DFT results

With r²SCAN, we obtain for S10 Tl1 V5 (#8) a cell volume per atom of 23 A^3/atom.

With r²SCAN+rVV10, we obtain for Cs1 N1 O3 (#62) a cell volume per atom of 18 A^3/atom. Measurements on Cs1 N1 O3 (P31) find a volume of 18.00 Å³/atom (diffraction).

With r²SCAN, we obtain for Li3Au2Ge2 (R-3m) a cell volume per atom of 16 A^3/atom.

Calculations on Mn2Fe3Sb4 (P42/m) with r²SCAN yield a cell volume per atom of 20 A^3/atom.

Calculations on PbHgZn5In8Se20 (I-4) with r²SCAN+rVV10 yield a cell volume per atom of 27 A^3/atom.

With r²SCAN+D4, we obtain for Pr7O8Te2 (R-3m) a cell volume per atom of 19 A^3/atom.

With r²SCAN, we obtain for B1 Ni3 Pt7 (#63) a cell volume per atom of 14 A^3/atom.

Calculations on Ag1 Al2 Cs1 Zn12 (#189) with r²SCAN+rVV10 yield a cell volume per atom of 18 A^3/atom.

Calculations on Al2 Rh1 Si1 (#194) with r²SCAN yield a cell volume per atom of 15 A^3/atom.

With r²SCAN, we obtain for Ce1 Hf1 O16 Th6 (#8) (nonmagnetic calculation) a cell volume per atom of 14 A^3/atom.

Calculations on Ag1 Ti1 (#164) with r²SCAN yield a cell volume per atom of 17 A^3/atom. As measured, Ag1 Ti1 (P4/mmm) has a volume of 17.17 Å³/atom (diffraction).

Calculations on Fe1 N2 Ti1 (#129) with r²SCAN yield a cell volume per atom of 9 A^3/atom.

Calculations on Ba2Mg2CuP3 (P63/mmc) with r²SCAN+rVV10 yield a cell volume per atom of 24 A^3/atom.

With PBEsol, we obtain for B2 O7 Po2 (#12) a cell volume per atom of 11 A^3/atom.

With r²SCAN, we obtain for Ni13Al2Te5 (I4/m) a cell volume per atom of 17 A^3/atom.

Calculations on Cu3 In1 O6 Sn1 Zn1 (#188) with HSE06 yield a cell volume per atom of 13 A^3/atom.